Computed values

compound & space group & system & theory & remark & result & experimental value \\
\hline
orthorhombic InS & Pnnm & - & r2SCAN+rVV10 & - & D$_{calc}$ 5.14 g/cm³; energy relative to competing phases -35 meV/atom; energy of cohesion 3.55 eV per atom & density = 5.18 g/cm³ \\
AlTi$_4$N$_3$ MAX phase & - & - & r²SCAN & - & cell volume per atom 11.2 Å3/atom & volume = 11.33 Å³/atom (diffraction) \\
NaSrB$_{12}$ & Fm$\bar{3}$m & - & a learned potential, on slabs that it relaxed and DFT didn't & - & area-weighted surface energy of the Wulff shape (MLIP-relaxed slabs, no DFT relaxation) 2.04 J m-2; Wulff area fraction of the main facet family from slabs relaxed with a machine-learning potential but not with DFT 64 %; flatness of the equilibrium crystal shape from slabs relaxed with a machine-learning potential rather than DFT 1; equilibrium crystal shape (ECS) elongation from MLFF-relaxed slabs without DFT relaxation 1; equilibrium morphology sphericity (slabs optimised by ML potential, not by DFT) 0.94 & - \\
LaHgPb & P6$_3$/mmc & - & r²SCAN & - & D$_{calc}$ 10.14 g/cm³; energy relative to competing phases -50 meV/atom; energy of cohesion 3.08 eV per atom; DOS at the Fermi level 0.05 per eV per atom & - \\
Sr$_3$Al$_3$N$_5$ & P$\bar{1}$ & temperature: 300, mass of: Al, mass: 142.4 & Boltzmann equation in r2SCAN, with Al's mass set to 142.4 & - & coherence fraction κ$_C$/(κ$_P$ + κ$_C$) at room temperature from r2SCAN BTE calculations with one element's mass modified 5.40 %; 4-phonon to total scattering rate ratio τ$_{4ph}$⁻¹/τ$_{tot}$⁻¹ for heat-carrying modes with one element's mass rescaled (phonon BTE, r2SCAN, 300 K) 5.1 %; phonon mean free path at 50% cumulative lattice thermal conductivity at room temperature (BTE, r2SCAN, one element's mass changed) 84.0 nm; r2SCAN phonon thermal conductivity in the a direction at room temperature from Boltzmann transport theory with one element's mass artificially altered 6.16 W/(m K); κ$_L$ along b at room temperature (r2SCAN, phonon BTE, modified mass for one element) 5.10 W/(m K); κ$_{ph}$ ∥ c (300 K, phonon BTE, DFT-r2SCAN, modified mass for one element) 6.18 W/(m K) & - \\
CuCdAlTe$_3$ & Cc & - & r²SCAN & - & theoretical direct gap E$_g$^dir 1.01 eV & - \\
Al5O6(BO3) & Cmc21 & (001) surface & r²SCAN & may be polar & surface energy 1.35 J m-2 & - \\
SmAu2Si2 & I4/mmm & - & r²SCAN & - & D$_{calc}$ 10.67 g/cm³; energy relative to competing phases -17 meV/atom; DOS at the Fermi level 0.24 per eV per atom & - \\